Simulation summary

Mg$_2$SO [Cmmm, #65] by MACE-MPA-0 (machine-learned potential) → formation energy -1.98 eV/atom
Ca2AuAs [Fm-3m] by DFT (r2SCAN) → lattice constant a 7.231 Å, density 6.184 g/cm³, mean distance to the nearest neighbour 3.131 Å
Pt$_7$Ni [Fm$\bar{3}$m, #225], +1% biaxial strain in the (001) plane by DFT-LDA → density of states within about 0.2 eV of the Fermi level 1.783 states/eV per atom, spin polarisation near the Fermi level -23.45 %, largest spin moment on one atom 0.826 μB
Pt$_2$P$_3$N [P2$_1$, #4], -3% uniaxial strain along [010] by MACE-MPA-0 (machine-learned potential) → volume 14.3 Å³/atom
Ti3Al [P63/mmc] by SevenNet-l3i5 (machine-learned potential) → volume 16.7 Å³/atom [observed: volume = 16.72 Å³/atom (300 K, diffraction)]
Sb$_2$S$_3$ [P2$_1$/m, #11] by DFT (r2SCAN) → volume 26.2 Å³/atom [observed: Sb2S3 (Pnma): volume = 24.16 Å³/atom (diffraction)]
CdAlAsSe [R3m, #160] by PBEsol0 → computed smallest direct gap 2.534 eV
SrY$_2$O$_4$ [Fd$\bar{3}$m, #227] by GAM → highest zone-centre vibration of the computed cell 541.1 cm⁻¹, Poisson's ratio (Hill average) 0.321, longitudinal speed of sound in a polycrystal 5.944 km/s, transverse speed of sound in a polycrystal 3.053 km/s, elastic Debye temperature 394.6 K [observed: SrY2O4 (Pnma): longitudinal speed of sound = 6.175 km/s (polycrystal, 99% dense, ultrasonic pulse-echo), transverse speed of sound = 3.479 km/s (polycrystal, 99% dense, ultrasonic pulse-echo), Debye temperature = 471 K (polycrystal, 99% dense, from elastic constants, from ultrasonic speeds of sound)]